Simulation summary

Q: What does PBE give for a neutral vacancy on the cadmium sublattice (V_Cd) in cubic CaCd3 in Pm-3m, No. 221 (32-atom cell)?
A: The DOS within ~0.4 eV of EF is 0.506 states/eV per atom.

Q: What does r2SCAN give for cubic ThTl3(111) in Pm-3m, No. 221 (5.5 Å film)?
A: The surface energy γ is 0.81 J/m2.

Task: estimate the PBE0@PBE result for the (111) surface of diamond cubic Si in Fd-3m (15.7 Å film, hydrogen-capped).
Answer: electron affinity (EA) 3.25 eV

Q: What does PET-OMat-S (machine-learned potential) give for HfTiN in Cmmm?
A: The VRH shear modulus G is 117.0 GPa and the E_Hill is 292.2 GPa.

Q: What does r2SCAN give for neutral interstitial copper (Cu_i) in tetragonal bismuth oxyselenide in I4/mmm, No. 139 (25-atom cell, from the pure elements) (remark: doubtful: it includes the strain energy of another functional's geometry)?
A: The E_f is 1.58 eV.

Task: estimate the PBE+U result for monoclinic magnesium metavanadate(110) in C2/m, No. 12 (12.7 Å film).
Answer: electron affinity (EA) 4.38 eV

Task: estimate the PBE result for a (001)-oriented slab of gadolinium mononitride (about 12 Å thick).
Answer: calculated E_gap 0.00 eV

Q: What does HSE06@PBE give for the (100) surface of TaNO in C2/m (12.4 Å film)?
A: The calculated minimum vertical band gap is 3.937 eV.
As measured, bulk TaNO (C2/m) has a smallest direct gap of 2.59 eV (powder, optical).

Q: What does rev-vdW-DF2 give for CdI2-type ferrous iodide?
A: The lattice parameter a is 3.960 Å and the unit cell dimension c is 6.629 Å.
When it is measured, a = 4.04, c = 6.75 Å (CdI2 type).

Q: What does PBE+D3(BJ) give for a freestanding sheet of tetragonal Ag4BrClI2 in I4mm, No. 107 (2 layers)?
A: The average nearest-neighbor distance ⟨dNN⟩ is 2.741 Å, the distance between the outermost atomic planes is 9.503 Å and the mean layer spacing is 5.818 Å.

Q: What does PBE give for the (11-20) surface of YNaOS in P3m1 (6.4 Å film)?
A: The ionization energy is 4.67 eV.

Q: What does r2SCAN give for the (010) surface of HfNbO4 in Pmmn (7.2 Å film)?
A: The ionization energy is 3.20 eV.

Q: What does PW91 give for rhombohedral ordered Si0.5Sn0.5(11-20) in R-3m, No. 166 (6.4 Å film, hydrogen-capped)?
A: The ionization energy is 4.75 eV.

Task: estimate the EAM (force field) result for orthorhombic Fe3CoPdNi in Amm2, No. 38.
Answer: mean atomic volume 12.1 Å^3/atom

Q: What does RPBE give for a neutral vacancy on the tungsten sublattice (V_W) (site 2 of 2) in monoclinic W2MoCrN4 in Cm, No. 8 (24-atom cell) (remark: doubtful)?
A: The DOS within ~0.4 eV of EF is 0.421 states/eV per atom, the spin polarization near EF is 8.41 %, the M_tot per cell is 2.824 Bohr magnetons and the max. atomic spin moment ms is 1.762 Bohr magnetons.

Q: What does r2SCAN give for monoclinic ordered PbSe0.8Te0.2(100) in C2/m, No. 12 (12.6 Å film) (remark: doubtful: it includes the strain energy of another functional's geometry)?
A: The surface energy γ is 0.42 J/m2.

Q: What does PBEsol give for hexagonal actinium mononitride(10-10) in P63mc, No. 186 (11.0 Å film)?
A: The surface energy γ is 0.76 J/m2.

Task: estimate the PBE+D3 result for trigonal ordered Ga0.5Al0.5N(11-20) in P3m1, No. 156 (7.9 Å film).
Answer: calculated minimum vertical band gap 2.152 eV

Q: What does PBE give for tetragonal TaRuNiAl in P4mm, No. 99?
A: The lattice parameter a is 3.043 Å, the unit cell dimension c is 6.152 Å, the ρ_calc is 10.72 g/cm³, the average nearest-neighbor distance ⟨dNN⟩ is 2.607 Å and the shortest interatomic contact is 2.551 Å.

Task: estimate the PBEsol result for MgS2 in R-3m.
Answer: formation enthalpy -0.89 eV per atom

Q: What does revPBE+D3(BJ) give for orthorhombic Si2CGe(110) in Pmn21, No. 31 (9.2 Å film)?
A: The DOS within ~0.2 eV of EF is 0.229 states/eV per atom.

Task: estimate the PBEsol result for rhombohedral B2CS in R3m, No. 160.
Answer: formation enthalpy -0.08 eV per atom

Q: What does HSE06@PBE give for GaLuO3 in Cm?
A: The calculated largest gap near EF is 3.726 eV and the calculated E_gap (HOMO-LUMO) is 3.726 eV.

Task: estimate the PET-MAD-S 1.6 (machine-learned potential) result for cubic ordered LiMg0.5Cd0.5(110) in Fm-3m, No. 225 (9.5 Å film).
Answer: surface energy γ 0.70 J/m2